Ti4FeCo3 in I4/mmm, tetragonal (ordered I4/mmm structure with 42% unlike-atom pairs) was studied in r2SCAN meta-GGA (remark: doubtful: it includes the strain energy of another functional's geometry), where its E_form equals -0.37 eV atom⁻¹.
Within r2SCAN meta-GGA, Bi5SiS5 in C2/m is found to have a R at 589 nm of 56.85 %, a n(589 nm) of 3.682, an Im(ñ) at 589 nm of 3.495, a n(193 nm) of 0.849 and an Im(ñ) at 193 nm of 1.351.
Within rSCAN, ZrPtS4 in P2/m, monoclinic (uniaxial [001] strain of +0.5%) (remark: doubtful) is found to have a direction-averaged hole mass mh (harmonic mean) of 0.652 m_e.
Nb3WPt4Si4 in Pm, monoclinic was studied in PET-OMat-S (machine-learned potential), where its E_form equals -0.69 eV atom⁻¹.
Within HISS, cubic perovskite KMnCl3 (biaxially strained by -2% in the (111) plane) is found to have a V/N of 24.9 Å³ per atom.
Ge3As2Sb in C2/m, monoclinic (biaxially strained by +1.5% in the (001) plane) was studied in rev-vdW-DF2, where its V/N equals 25.7 Å³ per atom.
V3MnGa2C2 in P-6m2, hexagonal was studied in DFT (PBEsol), where its DOS within ~0.4 eV of EF equals 0.654 states/eV per atom, its spin polarization near EF equals 9.28 %, its highest spin magnetic moment among all atomic sites equals 1.566 μ_B and its relative energy E_rel (reference: P3m1 ordering) equals 0.417 meV atom⁻¹.
Within r2SCAN meta-GGA, Ti3Fe2Pd in P4/mmm, tetragonal (biaxially strained by +2% in the (001) plane) is found to have a length of lattice vector a of 2.949 Å, a unit cell dimension c of 9.596 Å, a density ρ of 7.197 g/cc, a mean nearest-neighbour (NN) spacing of 2.591 Å, a minimum distance from Pd to its nearest neighbors of 2.781 Å and a longest Pd–X distance (X = first-shell neighbor) of 2.949 Å.
Within DFT (PBEsol), MgCu2HfTe4 in I-42m, tetragonal (remark: doubtful) is found to have a direction-averaged optical dielectric constant of 10.11 and a directionally averaged long-wavelength refractive index of 3.180.
Within r2SCAN meta-GGA, In2SiO5 in Pnma, orthorhombic is found to have a CBM effective mass of 0.33 m_e.
Within DFT (PBEsol), FeRuAu2O8 in I-4, tetragonal is found to have a total magnetic moment per atom of 0.10 Bohr magnetons per atom.
InBiSe2 in R3m, rhombohedral (ordered R3m structure with 55% unlike-atom pairs) was studied in HISS+SOC, where its theoretical E_gap equals 0.17 eV.
Within r2SCAN meta-GGA, Ti4GaSn in P-6m2, hexagonal is found to have a R at 589 nm of 53.48 %, a n(589 nm) of 3.568, an Im(ñ) at 589 nm of 3.132, a n(193 nm) of 2.085 and an Im(ñ) at 193 nm of 2.346.
Within vdW-DF3-opt1, Rb2NbSeCl5 in I4mm is found to have a theoretical E_gap of 1.35 eV.
La4Cu4O4SSe3 in P4mm, tetragonal was studied in HSE06 hybrid DFT, where its theoretical E_gap equals 2.80 eV.
cinnabar (HgS) in P3221 (+0.75% biaxial strain in the (11-20) plane) was studied in rev-vdW-DF2, where its V/N equals 24.9 Å³ per atom. As measured, unstrained HgS (P3221) has a volume of 23.55 Å³/atom (diffraction).